First-principles data

Compound, Symmetry, Case, experimental value, Method, Result
MoZrC2, P-6m2, -, -, PET-OMat-S (machine-learned potential), formation energy -0.47 eV atom⁻¹
cubic BAs, F-43m, -3% biaxial strain in the (001) plane, -, revPBE, direction-averaged hole mass mh (harmonic mean) 0.225 m₀
ordered Ge0.75Si0.25, P-4m2, -, -, DFT-PBEsol, mean atomic volume 22.0 Å³ per atom
B2 ScCu, -, -, volume 17.26 Å³/atom (diffraction), MACE-MPA-0 (machine-learned potential), mean atomic volume 17.3 Å³ per atom
zinc-blende ZnSe, F-43m, -2% biaxial strain in the (001) plane, unstrained ZnSe (F-43m): density 5.26 g/cm³ (300 K), DFT-PBEsol, ρ 5.465 g/cm3; average nearest-neighbour interatomic distance 2.425 angstrom; min. Zn–1NN distance 2.425 angstrom; distance from Zn to its farthest first-shell neighbor 2.425 angstrom; εzz (z normal to the (001) plane) 2.380 %
BeZnS2, P-4m2, "-3.6% uniaxial strain along [100], other dimensions held", -, DFT-PBEsol, me* 0.39 m₀
AlB2-type zirconium diboride, P6/mmm, +0.5% biaxial strain in the (10-10) plane, "unstrained ZrB2 (P6/mmm): c = 3.517 Å (polycrystal, 87.2% dense, X-ray diffraction), density 6.08 g/cm³", DFT-PBEsol, c-axis length 3.524 angstrom; ρ 6.147 g/cm3; average nearest-neighbour interatomic distance 2.056 angstrom; min. B–1NN distance 1.818 angstrom; distance from B to its farthest first-shell neighbor 1.828 angstrom; εzz (z normal to the (10-10) plane) -0.160 %
HfNbC2, R-3m, -, -, MACE-MPA-0 (machine-learned potential), mean atomic volume 11.9 Å³ per atom